With DFT (LDA), we obtain for cubic NaIn [Fd-3m, no. 227] (remark: doubtful: it includes the strain energy of another functional's geometry) a ΔH$_f$ of -0.17 eV per atom.
With DFT-PBE, we obtain for a (11-20)-oriented surface of rhombohedral In$_2$CS [R3m, no. 160] (5.8 Å film) an electron affinity of 4.36 eV.
Calculations on a (001)-oriented surface of orthorhombic Ca$_2$Ag$_7$ [Cmcm, no. 63] (7.1 Å film) with SCAN yield a N(E) within ~0.2 eV of E$_F$ of 0.283 states/eV per atom.
Calculations on a (010)-oriented surface of orthorhombic TiIrO$_4$ [Cmmm, no. 65] (12.9 Å film) with PBEsol+U yield a N(E) within ~0.2 eV of E$_F$ of 0.485 states/eV per atom.
With DFT (LDA), we obtain for tetragonal PdPb$_2$ [I4/mcm, no. 140] a N(E) within ~0.2 eV of E$_F$ of 0.479 states/eV per atom.
With DFT-PBE, we obtain for a (11-20)-oriented surface of vanadium aluminum carbide MAX phase (7.2 Å film) a work function Φ of 3.46 eV.
With DFT-PBEsol, we obtain for orthorhombic lithium chromate(V) [Pmn2$_1$, no. 31] a lattice parameter along the a axis of 6.262 Å, a b-axis length of 5.401 Å and a c-axis lattice parameter of 4.921 Å.
Calculations on neutral copper on the scandium site in trigonal ScCuSi [P31m, no. 157] (27-atom cell, from the pure elements) with DFT (LDA) (remark: doubtful: it includes the strain energy of another functional's geometry) yield a formation energy E$_f$ of 2.94 eV.
Calculations on a neutral hafnium vacancy in orthorhombic HfWO$_5$ [Pmma, no. 51] (28-atom cell) with DFT-PBEsol yield an average displacement of first-nearest-neighbor atoms away from the defect site of 0.068 Å and a largest displacement of a host atom of 0.593 Å.
With DFT-PBEsol, we obtain for the (100) surface of AuIn2 [P4/nmm] (8.9 Å film) a calculated band gap E$_g$ of 0.00 eV. Measurements on bulk AuIn2 (Fm-3m) find a band gap of 0 eV (a metal, no gap).
Calculations on a strontium-for-calcium substitution in tetragonal BaCaW$_2$O$_8$ [I-4, no. 82] (1 in 4) with DFT-r2SCAN yield a calculated largest energy gap near the Fermi level of 4.830 eV and a calculated energy gap between occupied and unoccupied states of 4.830 eV.
With TPSS, we obtain for a sulfur-for-nitrogen substitution (site 2 of 4) in α-silicon nitride (1 in 16) a net magnetic moment of the simulation cell (spin only) of 0.938 μB and a maximum atom-resolved spin moment of 0.043 μB.